Task: estimate the r2SCAN+U result for CsLi<sub>2</sub>FeF<sub>6</sub> (space group I4mm).
Answer: net moment 0.00 μB/atom

Task: estimate the r2SCAN+U+rVV10 result for alpha-MnO(OH).
Answer: volume 8.7 Å³/atom
Experiment gives it a volume of 8.72 Å³/atom (diffraction).

Task: estimate the r2SCAN+rVV10 result for alpha-NaFeO2-type KBiS<sub>2</sub>.
Answer: density 4.83 g/cm³, energy above competing phases -74 meV/atom and cohesive energy 3.36 eV/atom

Task: estimate the DFT (PBE) result for LuAuO<sub>2</sub> (space group R-3m).
Answer: density 10.43 g/cm³ and cohesive energy 5.56 eV/atom

Task: estimate the r2SCAN+rVV10 result for TlPdCl<sub>3</sub> (space group Cmcm).
Answer: largest atomic moment 1.09 μB, magnetisation 0.00 T and lead of parallel spins over the best other order -137 meV per magnetic atom

Task: estimate the DFT (r2SCAN) result for SiO2 (space group R-3).
Answer: bulk modulus 12 GPa
When SiO2 (amorphous, silica glass) is measured, the bulk modulus is 37 GPa.

Q: What does r2SCAN+rVV10 give for K<sub>2</sub>CrBr<sub>4</sub> (space group P-1)?
A: The volume is 29.6 Å³/atom.

Task: estimate the r2SCAN+rVV10 result for K2Ni3S4 (space group Fmmm).
Answer: energy of formation -0.86 eV/atom

Task: estimate the DFT (r2SCAN) result for CsBa<sub>2</sub>InPa<sub>2</sub>O<sub>9</sub> (space group P-3m1).
Answer: density 7.51 g/cm³ and cohesive energy 6.22 eV/atom

Q: What does DFT (PBE) give for SrSiH<sub>8</sub> (space group P-31c)?
A: The density is 2.09 g/cm³, the energy above competing phases is 32 meV/atom and the cohesive energy is 2.56 eV/atom.

Q: What does DFT (PBE) give for SmRh<sub>2</sub>In (space group Fm-3m)?
A: The shear modulus is 40.7 GPa and the Young's modulus is 110 GPa.

Q: What does DFT (r2SCAN) give for Sc<sub>6</sub>OsSi (space group Pm-3)?
A: The volume is 20.2 Å³/atom.

Q: What does DFT (PBE) give for Zr<sub>3</sub>Pd<sub>4</sub>Bi<sub>4</sub> (space group Cm)?
A: The net moment is 0.00 μB/atom.

Task: estimate the r2SCAN+U result for CsKVF7 (space group Pmmn).
Answer: energy of formation -2.95 eV/atom

Q: What does DFT (r2SCAN) give for ZrGeAs (space group P4/nmm)?
A: The net moment is 0.00 μB/atom.

Task: estimate the HSEsol result for ordered Au<sub>2</sub>Te<sub>0.3</sub>S<sub>0.7</sub> (space group P2).
Answer: net moment 0.00 μB/atom

Task: estimate the PBEsol with Hubbard-I f levels result for α-EuB<sub>3</sub>O<sub>6</sub>.
Answer: calculated gap in the Hubbard-I limit, where it is zero or a 4f level sets it 3.0 eV

Task: estimate the r2SCAN+rVV10 result for CsVN<sub>2</sub> (space group C2/c).
Answer: energy of formation -0.86 eV/atom

Q: What does PBE0 give for TlFeF<sub>6</sub> (space group R-3)?
A: The net moment is 0.00 μB/atom.

Q: What does DFT (r2SCAN) give for Rb<sub>2</sub>Lu<sub>3</sub>AsS<sub>4</sub> (space group R-3m)?
A: The volume is 25.6 Å³/atom.

Task: estimate the DFT (r2SCAN) result for CsPaS<sub>3</sub> (space group P6<sub>3</sub>/mmc).
Answer: energy of formation -1.84 eV/atom

Task: estimate the DFT (r2SCAN) result for K<sub>6</sub>MgSi<sub>8</sub> (space group Pnnm).
Answer: net moment 0.00 μB/atom

Task: estimate the hybrid DFT (HSE06) result for MgVO<sub>2</sub> (space group R-3m).
Answer: calculated band gap 3.30 eV

Q: What does DFT (r2SCAN) give for LaCu<sub>4</sub>Zn (space group P-6m2)?
A: The volume is 16.0 Å³/atom.

Task: estimate the hybrid DFT (HSE06) result for Tl<sub>3</sub>TaSe<sub>4</sub> (space group I-43m).
Answer: calculated least direct gap 2.97 eV, density 7.14 g/cm³ and energy above competing phases -61 meV/atom

Q: What does DFT (r2SCAN) give for MgIrF<sub>7</sub> (space group Imma)?
A: The density is 4.32 g/cm³ and the cohesive energy is 4.04 eV/atom.

Q: What does hybrid DFT (HSE06) give for Cs2BaSrBi2 (space group Pmn21)?
A: The calculated least direct gap is 1.39 eV.

Task: estimate the r2SCANh result for pyrochlore La2Hf2O7 (space group Fd-3m).
Answer: net moment 0.00 μB/atom

Q: What does DFT (r2SCAN) give for PtGeF<sub>6</sub> (space group R-3)?
A: The energy of formation is -1.98 eV/atom.

Task: estimate the DFT (r2SCAN) result for LiZnSbO4 (space group Imma).
Answer: density 5.34 g/cm³, energy above competing phases 37 meV/atom and cohesive energy 4.18 eV/atom

Task: estimate the DFT (r2SCAN) result for NaLaBe4N4 (space group I422).
Answer: energy of formation -1.13 eV/atom

Q: What does DFT (PBE) give for Ti<sub>3</sub>MoC<sub>2</sub>Se<sub>2</sub> (space group P6<sub>3</sub>mc) (no spin)?
A: The energy of formation is -0.80 eV/atom.